MgZrO3 (space group R-3c) / TM / calculated minimum direct energy gap 3.998 eV
LaOsH6 (space group R-3m) / HISS (remark: doubtful: the result may have an error that comes from the set-up or the analysis) / max. atomic spin moment ms 0.461 μ_B
Y3HfCu2 (space group P4/mmm) / PBEsol (remark: without LO-TO splitting) / maximum zone-center phonon frequency (no LO-TO splitting) 158 cm-1
CdZn4O5 (space group R3m), (0001) plane strained biaxially by +3%, remaining dimensions unchanged / PBEsol / lowest q = 0 optical phonon frequency ν_opt (minus sign if imaginary) 43.79 cm-1
double perovskite Sr2AlTaO6 (space group Fm-3m), P = 2.5 GPa / HSE06 / cell length a 7.751 Å / D_calc 6.835 g cm⁻³ / mean nearest-neighbor separation 2.078 Å / minimum distance from Sr to its nearest neighbors 2.741 Å / longest Sr–X distance (X = first-shell neighbor) 2.741 Å / relative change in volume ΔV/V0 -1.284 % [lab value: Sr2AlTaO6 (Fm-3m) at ambient pressure: a = 7.795 Å (polycrystal)]
CsCl-type RuSi / PBEsol (remark: without LO-TO splitting) / maximum zone-center phonon frequency (no LO-TO splitting) 239 cm-1
RbCd5 (space group P6/mmm) / PBEsol / basal-plane ρλ 22.26 10⁻¹⁶ Ω m² / c-axis resistivity–mean free path product 9.331 10⁻¹⁶ Ω m² / Hill-averaged Poisson ratio 0.319 / longitudinal wave speed cL in a polycrystal 2.749 km/s / transverse sound velocity vt of the polycrystalline aggregate 1.417 km/s / elastic-constant Debye temperature TD 158.8 K
Hf3Al2B4 (space group R32), uniaxial strain ∥ [1-100]: +0.8% / LDA / V/N 12.0 Å³/atom
CsInW2O8 (space group P-3m1) / r2SCAN / V/N 20.4 Å³/atom
NbWMo2 (space group Imm2) / PET-OMAD-S (machine-learned potential) (remark: without LO-TO splitting) / maximum zone-center phonon frequency (no LO-TO splitting) 266 cm-1
PdInO2 (space group R-3m) / SevenNet-0 (machine-learned potential) / G_VRH 23.31 GPa / VRH-averaged elastic modulus E 65.91 GPa / stiffness matrix element C11 149.1 GPa / stiffness matrix element C12 90.98 GPa / stiffness matrix element C13 114.4 GPa / stiffness matrix element C33 281.4 GPa
BeCd4SeTe4 (space group Imm2) / PET-OMat-S (machine-learned potential) / lowest q = 0 optical phonon frequency ν_opt (minus sign if imaginary) 28.48 cm-1
MgIn4As4Se (space group R3m) / HSE06 / D_calc 5.074 g cm⁻³ / mean nearest-neighbor separation 2.621 Å / cell length a 4.303 Å / c lattice constant 52.78 Å / avg. NN distance at the In site (4 neighbors) 2.640 Å
Zn2SSe (space group I-42d), -1% biaxial strain in the (110) plane / DD-RSH-CAM / calculated minimum direct energy gap 3.364 eV
BaZn2GeAl (space group I4mm) / LDA / formation enthalpy -0.35 eV per atom
Sn3Se4 (space group Pbam), lattice parameters set to Pb3Se4 values / r2SCAN (remark: doubtful: it relaxed to a cell whose proportions differ from the given one's by over 8%) / calculated band-gap energy 0.00 eV